Simulation summary

According to DFT-PBE, ordered Cd0.5Zn0.5Te (P3m1) has a calculated direct band gap of 0.857 eV. At the DFT-PBEsol level, FePtPdNi (Pmmm) ((100) in-plane biaxial strain of +2.4%) shows a density of states within about 0.2 eV of the Fermi energy of 0.883 states/eV per atom, a DOS spin polarization near EF of -59.19 %, a maximum local spin moment of 3.143 Bohr magnetons, an E_strained − E_unstrained of 10.61 meV per atom and a mean in-plane normal stress in the tension-positive convention of 5.208 GPa. Experiment gives GeSb2Te4 (stable, layered, R-3m) a density of 6.467 g/cm³ (calculated from lattice parameters). According to DFT-PBEsol, GeSb2Te4 (GST-124) (I-4m2) has a D_calc of 6.385 g/cm3, an average nearest-neighbour interatomic distance of 2.968 Å, a lattice parameter a of 6.017 Å, a cell length c of 11.88 Å and a ⟨d⟩ from the Ge site to its 6 NNs of 2.977 Å. In the lab, unstrained CsCu2Cl3 (Cmcm) shows a volume of 26.35 Å³/atom (diffraction). At the DFT-PBEsol level, CsCu2Cl3 (Cmcm) ((001) in-plane biaxial strain of +1.5%) shows a V/N of 26.0 A^3/atom. At the DFT-r2SCAN level, ordered Sn0.5Si0.5O2 (Cmmm) shows a hole conductivity effective mass (directional harmonic mean) of 1.370 m_0. According to DFT-HSE06, a 2D form of ZrSSe (in the PtSSe lattice) (remark: doubtful) has a conduction band minimum below the vacuum level of 5.00 eV. At the DFT-r2SCAN level, GaAlP2 (P3m1) (-1.6% uniaxial strain along [0001]) (remark: without LO-TO splitting) shows a highest optical phonon frequency at Γ of 446 cm⁻¹. According to DFT-PBE, ordered Zn0.75Hg0.25Se (Pm) (remark: doubtful: it includes the strain energy of another functional's geometry) has a ΔHf of -0.56 eV/atom. At the PBE+D3(BJ) level, WNbS4 (P-6m2) shows a ΔHf of -1.04 eV/atom. Experiment gives PdAl (phase not stated) a formation enthalpy of -180 kJ/mol. At the DFT (LDA) level, B2 PdAl (Pm-3m) shows a ΔHf of -0.92 eV/atom. At the MS2 level, RuNi2Pb (Fm-3m) shows a ΔHf of 0.38 eV/atom. At the DFT-PBEsol level, a 2D form of NbSe2 (niobium(IV) selenide) (strained +1% along both in-plane axes) shows an electron work function of 5.62 eV.